First-principles data

When orthorhombic perovskite LaScO3 ([010] axis strained by +2.4%, remaining dimensions unchanged) is calculated with GW (G0W0@r²SCAN), the calculated band-gap energy is 6.55 eV. In the lab, unstrained LaScO3 (Pnma) shows a band gap of 6.0 eV (onset of optical conductivity).